Simulation summary

According to BEEF-vdW, Nb5Si3 (I4/mcm) has a volume of 16.2 Å³/atom. Experimentally, it has a volume of 15.91 Å³/atom (diffraction). According to DFT (LDA), half-Heusler LaPdBi has an energy of formation of -1.00 eV/atom. According to DFT (LDA), KAg2SbS3 (No. 2) has an energy of formation of -0.46 eV/atom. At the B3LYP level, K2Hg3Sn2S8 (Aea2) shows a volume of 31.4 Å³/atom. Experimentally, it has a volume of 27.20 Å³/atom (293 K, diffraction). According to PBE0, GdScS3 (No. 62) has a calculated least direct gap of 3.61 eV. In the lab, it shows a band gap of 2.1 eV (optical band gap). According to PET-OMat (a learned potential that was trained on PBE), at its own relaxed structure and not DFT's, β-UO3 (remark: in space group P2_1/m) has an energy of formation of -3.00 eV/atom. As measured, it has a formation enthalpy of -292.6 kcal/mol (β, 298 K, solution calorimetry). At the PET-OMAD, Reuss's bound at 300 K, on a structure that the potential relaxed and DFT didn't level, rock-salt PbSe (No. 225) shows a bulk modulus of 44 GPa. As measured, PbSe (Fm-3m) has a bulk modulus of 48.5 GPa. At the B3LYP level, Nowotny–Juza LiZnN (at the r2SCAN geometry) shows a calculated least direct gap of 2.33 eV. Measurements on LiZnN (F-43m) find a band gap of 1.98 eV (photoacoustic spectroscopy). At the DFT-HSE06 level, LiNO3 (No. 167) shows a calculated band gap of 5.24 eV. At the optB86b-vdW level, pyrochlore La2Hf2O7 (Fd-3m) shows a lattice constant a of 10.765 Å. As measured, it has a = 10.77 Å (pyrochlore). According to vdW-DF2, monoclinic perovskite BiMnO3 (No. 15) (remark: without LO-TO splitting) has a top optical phonon of 492 cm-1. Experimentally, it has a highest zone-centre phonon of 637.4 cm⁻¹ (300 K, Raman scattering). At the DFT-PBE level, LaNi12B6 (No. 36) shows a spin moment of Ni of 0.00 μB.